Calculations on trigonal ZrHf2CN2 (space group P3m1) (+3% uniaxial strain along [11-20]) with rev-vdW-DF2 yield a volume of 12.1 Å³ per atom.
Calculations on cubic Cu4CdCa (space group F-43m) with vdW-DF3-opt2 yield a volume of 15.2 Å³ per atom.
With HSE06, we obtain for tetragonal PtLa2CaN (space group P4/mmm) a volume of 23.6 Å³ per atom.
In the lab, K2CO3 (P21/c) shows a volume of 15.66 Å³/atom (diffraction). With PBEsol, we obtain for K2CO3 (space group P63/mcm) a volume of 14.8 Å³ per atom.
Calculations on Hf4PdCu (space group P4/mmm) with SevenNet-0 (machine-learned potential) yield a volume of 19.3 Å³ per atom.
Measurements on AlCuO2 (R-3m) find a volume of 10.04 Å³/atom (diffraction). With r2SCAN, we obtain for delafossite AlCuO2 (space group R-3m) a volume of 9.9 Å³ per atom.
Calculations on Hg4SSe3 (space group P-4m2) with PBEsol yield a volume of 28.1 Å³ per atom.
Calculations on monoclinic Sn2Li2NaCsS4 (space group Cm) with r2SCAN yield a volume of 27.6 Å³ per atom.
With HISS, we obtain for orthorhombic Zn6Pd3Ta2Zr (space group Imm2) a volume of 15.4 Å³ per atom.
Calculations on orthorhombic Nb2CSi (space group Pmm2) with PET-MAD-S 1.6 (machine-learned potential) yield a volume of 14.5 Å³ per atom.
In experiments on unstrained Y2AlSi2 (Immm), the volume is 20.17 Å³/atom (diffraction). Calculations on Y2AlSi2 (space group Immm) (-1% biaxial strain in the (001) plane) with r2SCAN yield a volume of 20.1 Å³ per atom.
Calculations on hexagonal NaBrCl2 (space group P63/mmc) with r2SCAN yield a volume of 29.8 Å³ per atom.
With HSE06, we obtain for orthorhombic CaSrBa2S4 (space group Cmmm) a volume of 29.4 Å³ per atom.
Experiment gives LiO2Cl (P42/ncm) at ambient pressure a volume of 14.35 Å³/atom (293 K, diffraction). With BEEF-vdW, we obtain for orthorhombic LiO2Cl (space group Cmcm) (at 2 GPa) a volume of 14.1 Å³ per atom.
Calculations on Pt4Pd (space group R-3m) with HSE06 yield a volume of 15.1 Å³ per atom.
With PBEsol, we obtain for trigonal Zn2Hg4S3Se3 (space group P3m1) a volume of 24.9 Å³ per atom.